Calculations on MoTi (R3̄m, No. 166) with DFT-LDA (remark: doubtful: it includes the strain energy of another functional's geometry) yield an energy per atom referenced to the C2/m structure of 87.18 meV/atom.
With DFT-LDA, we obtain for Sb (Cmce) (at 2 GPa) a volume of 27.9 A^3/atom. As measured, Sb (R-3m) at ambient pressure has a volume of 30.14 Å³/atom (diffraction).
Calculations on Ge₆Si₅C (P3m1, No. 156) (under 20 GPa pressure) with rSCAN yield a calculated energy band gap of 0.00 eV.
With DFT (PBEsol), we obtain for CoMnS (P4̄3m, No. 215) an average DOS within approximately ±0.4 eV of the Fermi level of 0.792 states/eV per atom, a spin polarization around the Fermi energy of 32.54 % and a max. atomic spin moment m_s of 3.468 μB.
Calculations on TiHfO₄ (C2/m, No. 12) (biaxially strained by +2% in the (010) plane) with r2SCAN+D3(BJ)-ATM yield a volume of 13.0 A^3/atom.
Calculations on Hg₂ScAu (Fm3̄m, No. 225) with r2SCAN meta-GGA yield a calculated energy band gap of 0.00 eV.
Calculations on CrHfSb₂ (P3̄m1, No. 164) (biaxially strained by +1% in the (0001) plane) with DFT-LDA yield a magnetic moment of 0.00 μB per atom.
Calculations on hcp Ag (-1% [0001] uniaxial strain) with EAM (force field) yield a ΔE vs. the undeformed cell of 0.762 meV/atom and a uniaxial stress (tension positive) of -1.411 GPa.
With DFT-LDA, we obtain for AlYN₂ (P4/mmm, No. 123) a directional harmonic mean hole mass ⟨1/m_h*⟩⁻¹ of 0.249 m_e.
With DFT (PBE), we obtain for α-K₂CO₃ (remark: doubtful) a directional harmonic mean hole mass ⟨1/m_h*⟩⁻¹ of 3.256 m_e.
Calculations on Mg2Zr3O8 (P63mc) with DFT (PBE) (remark: doubtful) yield a directional harmonic mean hole mass ⟨1/m_h*⟩⁻¹ of 4.174 m_e.
Calculations on CSn₅ (P3m1, No. 156) with AM05+SOC yield an average DOS within approximately ±0.2 eV of the Fermi level of 0.286 states/eV per atom.
Calculations on wurtzite-derived ZnSiN₂ with DFT (PBEsol) yield a volumetric mass density of 4.905 g/cm^3, an average nearest-neighbor distance of 1.815 Å, a unit-cell parameter a of 5.240 Å, a unit-cell parameter b of 6.241 Å, a lattice constant c of 5.029 Å and a ⟨d_NN⟩ (Si site, 4-fold coordination) of 1.751 Å. Measurements on it find a = 5.246, b = 6.28, c = 5.022 Å (powder XRD, on the paper's own axes).
Calculations on rhombohedral MoS₂ ([0001]–[112̄0] shear strain: +1.5%) with SevenNet-l3i5+D3(BJ) (machine-learned potential) yield a ΔE vs. the undeformed cell of 0.163 meV/atom and a shear stress τ of 0.196 GPa.
With PBE+D3(BJ), we obtain for 1T-VTe2 (P-3m1) an average DOS within approximately ±0.2 eV of the Fermi level of 0.669 states/eV per atom, a mean Fermi velocity ⟨v_F⟩ of 3.205 10⁵ m/s, a spin polarization around the Fermi energy of 4.31 % and a max. atomic spin moment m_s of 0.775 μB.
Calculations on ScPb2SbO6 (Imm2) (-2.4% biaxial strain in the (100) plane) with AM05 (remark: doubtful) yield a CBM effective mass of 0.34 m_e.